Crystal; Space group; Case; Method; Remark; Result; observed
BaZnSi; P6₃/mmc; +2.4% biaxial strain in the (10-10) plane; DFT (r2SCAN); -; volume per atom 27.9 Å³/atom; unstrained BaZnSi (P63/mmc): volume 26.90 Å³/atom (diffraction)
Rh₆FeIr; P-3m1; -; BEEF-vdW; -; "density of states within about 0.4 eV of the Fermi energy 1.310 states/eV per atom; spin polarization ratio near the Fermi energy 9.79 %; largest single-site spin moment (m_max) 3.123 μB"; -
Ti2Rh; I4/mmm; -; RPA@r²SCAN; -; formation enthalpy -0.61 eV per atom; -
MnS; I-4m2; -; HSE03; -; net spin moment 0.00 μB/atom; -
NaLi₂Ba₃SbBi₂; Cm; -; DFT (r2SCAN); doubtful: it includes the strain energy of another functional's geometry; formation enthalpy -0.99 eV per atom; -
ZrTi₂Pt₃Si₃; P3m1; -2% biaxial strain in the (0001) plane; DFT (r2SCAN); -; volume per atom 17.2 Å³/atom; -
Ta2Mn3Al; Cmmm; -; DFT-PBEsol; -; net spin moment 0.29 μB/atom; -
K2CdGeSe4; I-4; -; PET-MAD-S 1.6 (machine-learned potential); -; formation enthalpy -0.95 eV per atom; -
Nb₅Mo₃; P4/mmm; at 20 GPa; DFT (r2SCAN); -; dilatation ΔV/V -7.806 %; -
ZnWN₂; P6₃mc; -; mBEEF; -; density of states within about 0.2 eV of the Fermi energy 0.029 states/eV per atom; -
ordered In₀.₅Ga₀.₅N; R-3m; -; WC; -; calculated energy gap 0.47 eV; In0.5Ga0.5N (alloy, wurtzite, P63mc): band gap 1.75 eV (film, 295 K, optical absorption)
epsilon-MoO₃; -; -; M06; -; "calculated minimum direct band gap 5.041 eV; median photon energy hν for optical transitions 8.193 eV"; MoO3 (orthorhombic alpha-MoO3, Pnma): smallest direct gap 3.2 eV (nanostructure, diffuse reflectance spectroscopy)
C6H8B2O4; P-1; +2.4% biaxial strain in the (010) plane, other dimensions held; HSE06+D3; -; "calculated minimum direct band gap 4.516 eV; ΔE vs. the undeformed cell 1.748 meV atom⁻¹; average in-plane stress (σxx + σyy)/2 (tensile > 0) 1.661 GPa"; -
Ba₂IrNiO₆; Fm-3m; -; LDA+U; -; calculated energy gap 0.00 eV; -
NbTi₂Si₂C₅; P3m1; -; DFT-PBEsol; -; K0 189 GPa; -
ordered Ga₀.₃₇₅Al₀.₆₂₅P₀.₁₂₅As₀.₈₇₅; Pm; +1.6% uniaxial strain along [001]; DFT-PBEsol; -; calculated energy gap 0.97 eV; -
ScMnNS; P4/mmm; -; r²SCAN+SOC; -; net spin moment 1.13 μB/atom; -
alpha-Ga₂O₃; R-3c; +0.75% shear strain between [0001] and [11-20]; HSE06+BSE; -; refractive index n at 589 nm with electron-hole interaction 2.088; Ga2O3 (R-3c): refractive index 2.01 (film, 269 nm, at 633 nm, spectroscopic ellipsometry)
C₈H₆N₂O₂S₄; P-1; -; r²SCAN+D3(BJ)-ATM; -; calculated minimum direct band gap 1.378 eV; -
LaPt₃Ge; P4mm; -; PET-OMat-S (machine-learned potential); -; "GH 48.47 GPa; Hill Young's modulus EH 129.2 GPa; elastic modulus C11 184.8 GPa; elastic modulus C12 81.06 GPa; elastic modulus C13 108.5 GPa; elastic modulus C33 203.1 GPa"; -
Co2P; Fm-3m; -; DFT-PBEsol; -; "transverse wave speed cT in a polycrystalline solid 4.021 km s⁻¹; Debye temperature from elastic constants 600.1 K"; -
Cd₆HfO₈; Fm-3m; at 2 GPa; hybrid DFT (HSE06); -; "lattice parameter along the a axis 9.366 Å; D_calc 7.931 g/cm^3; ⟨dNN⟩ 2.222 Å; average nearest-neighbor distance at the 6-coordinate Hf site 2.085 Å"; -
Mn₃CoGa₄; P4/mmm; -; DFT (r2SCAN); doubtful; "D_calc 7.749 g/cm^3; ⟨dNN⟩ 2.601 Å; lattice parameter along the a axis 2.771 Å; c lattice constant 14.03 Å; mean first-shell distance ⟨R⟩ for the Ga site 2.690 Å"; -
Y₃Co₂Zn; P4/mmm; -; PET-OMat-S (machine-learned potential); -; volume per atom 20.2 Å³/atom; -